| formula | symmetry | theory | G [GPa] | elastic modulus [GPa] | Poisson ratio | ρ [g/cm3] | modulus of hydrostatic compression [GPa] | A^U | measured |
|---|---|---|---|---|---|---|---|---|---|
| AuSn | P21/m | r2SCAN meta-GGA | 19.6 | 54.3 | 0.39 | 11.8 | 77.0 | 2.3 | AuSn (P63/mmc): Young's modulus = 87 GPa (nanoindentation), density = 11.833 g/cm³ (287.8 K, specific gravity of alloy at this composition); AuSn (δ, P63/mmc): Poisson's ratio = 0.3 (bulk specimen, resonance) |
| CNb3S3 | P2_1/m, no. 11 | r2SCAN meta-GGA | 71.7 | 175 | 0.22 | 5.61 | 104 | 0.19 | - |
| CrS4TiZn | Imma, no. 74 | r2SCAN meta-GGA | 39.6 | 104 | 0.31 | 3.78 | 90.1 | 0.23 | - |
| pyrite-type copper diselenide | - | r2SCAN meta-GGA | 29.1 | 77.0 | 0.32 | 6.38 | 72.4 | 0.37 | - |
| LaNiPdZn | R3m, no. 160 | r2SCAN meta-GGA | 28.8 | 77.7 | 0.35 | 7.95 | 85.3 | 0.18 | - |
| monoclinic Cr3Se4 | - | r2SCAN meta-GGA | 36.3 | 92.8 | 0.28 | 5.59 | 69.6 | 0.22 | density = 5.818 g/cm³ (monoclinic, NiAs-related, X-ray density, X-ray diffraction) |
| GaGe4La4Ni2 | C2/m, no. 12 | r2SCAN meta-GGA | 39.1 | 100 | 0.28 | 7.02 | 74.4 | 0.69 | - |
| Sc4AuGeC2 | P-6m2 | r2SCAN meta-GGA | 56.8 | 145 | 0.28 | 5.89 | 110 | 0.08 | - |
| Ag4O5Te | C2/c, no. 15 | r2SCAN meta-GGA | 12.7 | 35.8 | 0.41 | 7.75 | 64.9 | 1.1 | - |
| CScY | C2/m, no. 12 | r²SCAN+rVV10 | 39.5 | 101 | 0.27 | 3.99 | 71.0 | 2.3 | - |
| CoGaIrMn | F-43m, no. 216 | r2SCAN meta-GGA | 85.5 | 223 | 0.30 | 11.9 | 188 | 1.6 | - |
| MgRu6As4 | P-6m2 | r2SCAN meta-GGA | 82.4 | 219 | 0.33 | 9.36 | 211 | 0.18 | - |
| Ag2In2SeS3 | C2 | r²SCAN+rVV10 | 13.0 | 36.3 | 0.40 | 5.15 | 58.0 | 1.2 | - |
| Pd4ScYZn2 | R-3m, no. 166 | r2SCAN meta-GGA | 22.1 | 61.8 | 0.40 | 8.42 | 95.6 | 5.4 | - |
| MoNCl3 (molybdenum nitride trichloride) | P-1, no. 2 | r²SCAN+rVV10 | 7.5 | 19.2 | 0.28 | 2.93 | 13.6 | 2.1 | density = 2.93 g/cm³ (X-ray density) |
| CuMn4NiSe8 | F-43m, no. 216 | r2SCAN meta-GGA | 24.3 | 65.2 | 0.34 | 5.71 | 69.1 | 0.51 | - |